formula & symmetry & case & observed & functional & remark & result \\
\hline
MnRu2Sn & Fm-3m & - & - & HISS & not the ground state & magnetization M 0.9 μ_B/atom \\
BaSrB2Se5 & P1 & - & - & r²SCAN & - & average volume per atom 31 Å³ per atom \\
Be2CdZn3Te6 & P3m1, no. 156 & +3% shear, axes [1-100] and [11-20] & - & PBEsol & - & computed bandgap 1.2 eV \\
Ba2MgAgAu4Zn4 & C2/m & - & - & r²SCAN & - & density 9.040 g cm⁻³; mean nearest-neighbor separation 2.797 Å; a-axis lattice constant 17.00 Å; unit-cell edge length b 4.505 Å; lattice constant c 7.875 Å; lattice angle β of the conventional cell 117.5 deg \\
BaBi2S4 & Cmcm & - & - & PBEsol & - & lowest optical phonon frequency at Γ (imaginary shown as negative) -30.25 1/cm \\
W3V & P4/mmm, no. 123 & - & - & PBEsol & - & Fermi velocity averaged over the Fermi surface 7.136 10⁵ m/s; polycrystalline shear modulus in the Voigt-Reuss-Hill approximation 135.7 GPa; aggregate Young's modulus Y (VRH) 353.4 GPa; elastic stiffness c11 466.4 GPa; elastic stiffness c12 222.4 GPa; elastic stiffness c13 198.2 GPa \\
Na2TaNb5O16 & P1, no. 1 & - & - & r²SCAN & - & εs 25 \\
ZrSnO4 & C2/c, no. 15 & - & - & SevenNet-l3i5 (machine-learned potential) & - & average volume per atom 12 Å³ per atom \\
CuCd2InSe4 & Cm, no. 8 & +2% equibiaxial strain in (010), other strain components zero & - & PBEsol & - & lowest optical phonon frequency at Γ (imaginary shown as negative) 39.24 1/cm \\
h-MgO & P63/mmc & +0.75% biaxial strain in the (11-20) plane & - & MACE-MPA-0 (machine-learned potential) & - & energy difference ΔE with respect to the unstrained lattice 0.657 meV/atom; mean in-plane stress σ∥ (positive = tensile) 1.252 GPa \\
Ca4AsSbO & I4mm & -0.8% biaxial strain in the (100) plane & - & PBEsol+D3 & - & computed bandgap 1.0 eV \\
Hf2Ti2O & P4/mmm & - & - & PET-OMAD-S (machine-learned potential) & - & average volume per atom 16 Å³ per atom \\
SbPSSe2 & Cm, no. 8 & - & - & MS1 & doubtful: it includes the strain energy of another functional's geometry & E_mix (ref. P2SSe2 and Sb2SSe2, both C2/m) 46.62 meV/atom \\
BaGa2Sn3 & P6/mmm, no. 191 & - & - & HSE06 & doubtful: it includes the strain energy of another functional's geometry & E_form -0.2 eV per atom \\
corundum vanadium(III) oxide & - & (11-20) in-plane biaxial strain of +2% & unstrained V2O3 (corundum, R-3c): a = 4.952, c = 14.003 Å (single crystal, metallic phase); unstrained V2O3 (rhombohedral, R-3c): density = 4.82 g/cm³ & PBEsol & - & a-axis lattice constant 4.824 Å; lattice constant c 14.51 Å; density 5.209 g cm⁻³; mean nearest-neighbor separation 1.957 Å; shortest O nearest-neighbour distance 1.955 Å; largest O–ligand distance in the first coordination shell 2.027 Å \\
Ti2RuAl5 & Cmmm, no. 65 & - & - & r²SCAN & - & density 4.575 g cm⁻³; mean nearest-neighbor separation 2.720 Å; a-axis lattice constant 7.877 Å; unit-cell edge length b 7.890 Å; lattice constant c 3.874 Å; Ru-site bond length averaged over the 12 nearest neighbours 2.757 Å \\
HfTiTaPd & P4mm, no. 99 & - & - & SevenNet-0 (machine-learned potential) & doubtful: it relaxed to a cell whose proportions differ from the given one's by over 8% & polycrystalline shear modulus in the Voigt-Reuss-Hill approximation 17.99 GPa; aggregate Young's modulus Y (VRH) 52.01 GPa; elastic stiffness c11 177.8 GPa; elastic stiffness c12 146.7 GPa; elastic stiffness c13 152.2 GPa; elastic stiffness c33 172.8 GPa \\
CaAuAs & P6_3mc, no. 186 & - & - & PBEsol & - & K0 64 GPa \\
Ir2SnPb3 & Pn-3m & +3% shear strain between [001] and [110] & - & PET-OMAD-S+D3(BJ) (machine-learned potential) & without LO-TO splitting & ω_max(Γ) 153 1/cm \\
NbV3Au4Al4 & C2/m & - & - & r²SCAN & not the ground state & density 9.832 g cm⁻³; mean nearest-neighbor separation 2.629 Å; a-axis lattice constant 13.67 Å; unit-cell edge length b 4.427 Å; lattice constant c 7.692 Å; lattice angle β of the conventional cell 124.0 deg \\
CdMgSSe & R3m, no. 160 & - & - & PBEsol & doubtful & εs 9 \\
CaAuP & P6_3/mmc, no. 194 & - & volume = 20.47 Å³/atom (diffraction) & PBEsol & - & average volume per atom 20 Å³ per atom \\
Ru3Al2Sn & P-3m1 & on the lattice of Fe3Al2Sn & - & HSE06 & - & mean density of states in a window of roughly ±0.2 eV centred on EF 0.326 states/eV per atom \\
Sn2GeSi9 & P3m1, no. 156 & - & - & HISS & doubtful & computed lowest direct bandgap 0.487 eV \\